Simulation summary

formula; space group; case; method; remark; result; measured
Fe-Rh-Ga compound FeRh5Ga4; P4/mmm; (110) slab, 8.4 Å film; GGA-PBEsol; -; theoretical electronic band gap 0.00 eV; -
PbCdSn2Te4 (lead cadmium tin telluride); C2/m; (010) slab, 8.8 Å film; GGA-PBEsol; -; theoretical minimum direct band gap 0.316 eV; -
Pt-Ni-Cu compound PtNiCu3; Imm2; (010) slab, 3.5 Å film; r²SCAN; -; net magnetization 0.17 μB per atom; -
CaAl2Se4 (calcium aluminum selenide); -; (100) thin film, about 7 Å thick (on the ordered crystal's own axes), with Te for the outermost Se; GGA-PBEsol; -; ionisation energy 5.88 eV; -
kesterite ZnCu2GeS4; I-4; niobium incorporated on the germanium sublattice (NbGe), 1 in 4; GGA-PBEsol; -; "theoretical largest spacing between adjacent energy levels near the Fermi level 0.537 eV; theoretical HOMO-LUMO energy gap ΔEHL 0.000 eV"; undoped ZnCu2GeS4 (I-4): band gap = 2.25 eV (single crystal, spectroscopic ellipsometry at room temperature)
Sc3Ni7P4 (scandium nickel phosphide); C2/m; -; r2SCAN+rVV10; -; N(E) within ~0.4 eV of EF 0.579 states/eV per atom; -
Sc3As2S; -; (010) film, about 8 Å thick, with La for the outermost Sc; GGA-PBEsol; -; "mean NN distance 2.697 Å; separation of the outermost nuclei along the surface normal 7.679 Å; substituent–host NN distance in the slab 2.719 Å"; -
Nb2C (niobium carbide); P-3m1; (11-20) slab, 4.7 Å film; GGA-PBEsol; -; surface energy 3.25 J/m^2; -
Mg4Zn4S5Se3; P3m1; As substituting for Se (site 3 of 3), 1 in 9; r²SCAN; -; "theoretical largest spacing between adjacent energy levels near the Fermi level 1.611 eV; theoretical HOMO-LUMO energy gap ΔEHL 0.000 eV"; -
Pd-Ga-Al compound PdGa4Al; I4/mcm; neutral gallium antisite on the aluminum site (GaAl), 24-atom cell; GGA-PBEsol; doubtful; N(E) within ~0.4 eV of EF 0.270 states/eV per atom; -
CoHgC4N4Se4; P1; phosphorus incorporated on the nitrogen sublattice (PN), 1 in 8; r²SCAN; -; "net magnetic moment of the simulation cell (spin only) 6 μ_B; largest local spin magnetic moment μ_spin 2.481 μ_B"; -
Mg-Y-Ag-Zn compound Mg3Y3AgZn2; P-62m; (10-10) slab, 6.5 Å film; GGA-PBEsol; -; N(E) within ~0.2 eV of EF 1.197 states/eV per atom; -